Calculated properties

At the DFT-PBEsol level, SnReSe4 (space group P2/m) (at 0.5 GPa) shows a net spin moment of 0.00 μB/atom. According to DFT-PBE, VPtSi (space group F-43m) has a net spin moment of 0.33 μB/atom. At the WC level, LuCoMnO4 (space group R3m) shows a net spin moment of 0.98 μB/atom. At the DFT-PBEsol level, RuFe2Pd (space group P4/mmm) (at 2 GPa) (remark: doubtful) shows a net spin moment of 0.00 μB/atom. According to DFT-PBE, TiVO4 (space group Pc) has a net spin moment of 0.17 μB/atom. According to DFT-PBE, Fe6Al2C (space group P4/mmm) has a net spin moment of 1.12 μB/atom. At the DFT (LDA) level, stannite Cu2MnSnS4 (space group I-42m) shows a net spin moment of 0.55 μB/atom. As measured, it has a saturation moment per atom of 0.5875 μB (in a saturating field, 1.4 K, vibrating-sample magnetometry). At the DFT (r2SCAN) level, Cs2SrV4O12 (space group P4/mmm) shows a net spin moment of 0.00 μB/atom. At the DFT-PBEsol level, MgCdCu2O4 (space group Pm) shows a net spin moment of 0.20 μB/atom. According to PBE+U, K2VOF5 (space group C2/c) has a net spin moment of 0.00 μB/atom. At the DFT (r2SCAN) level, Y2MnCoO6 (space group P-6m2) (-2% biaxial strain in the (11-20) plane) (remark: not the ground state; doubtful: the cells may differ in a second way, such as a distortion that only some of them made, so their differences needn't come from the stated change) shows a net spin moment of 0.60 μB/atom. At the DFT (r2SCAN) level, Tl2Mn4O9 (space group C2/m) shows a net spin moment of 0.80 μB/atom. At the DFT (r2SCAN) level, RuCoSnAl (space group P4mm) (+1% biaxial strain in the (001) plane) shows a net spin moment of 0.15 μB/atom. According to DFT (r2SCAN), Rb2NiAs2O7 (space group P21212) has a net spin moment of 0.17 μB/atom. According to WC, NiAs-type CrTe (-1% uniaxial strain along [11-20]) has a net spin moment of 1.97 μB/atom. Experimentally, unstrained CrTe (P63/mmc) has a saturation moment per atom of 1.25 μB (0 K). According to DFT (LDA), Mn3HgSTe3 (space group P3m1) has a net spin moment of 1.81 μB/atom.